First-principles data

tetragonal strontium calcium fluoride (SrCaF4) [No. 129], (2,2) superlattice by PBEsol -> cell volume per atom 15 A^3/atom
LiYbAg2SbP [P3m1], 1 + 1 superlattice by HSE06 -> calculated energy gap 0.0 eV
2H-copper aluminum dioxide [No. 194] by r²SCAN -> cell volume per atom 10 A^3/atom [experiment: volume = 9.99 Å³/atom (diffraction)]
MgSiSb2 [I-42d] by PET-OMat-S (machine-learned potential) -> heat of formation 0.0 eV atom⁻¹
tetragonal LaPtAuZn2 intermetallic [No. 129] by r²SCAN -> crystallographic density D_x 11.00 g/cm³, average nearest-neighbor distance 2.693 angstrom, average distance between Au and its 4 nearest neighbours 2.606 angstrom
orthorhombic LuScMn2Ru2Ge4 [No. 21] by PBEsol -> heat of formation -0.5 eV atom⁻¹
Nb3Zn [Pm-3n] by SevenNet-0 (machine-learned potential) -> bulk modulus B_0 153 GPa
tetragonal scandium iridium germanide (ScIr2Ge) [No. 139] by HSE06 (remark: doubtful: it includes the strain energy of another functional's geometry) -> heat of formation -0.8 eV atom⁻¹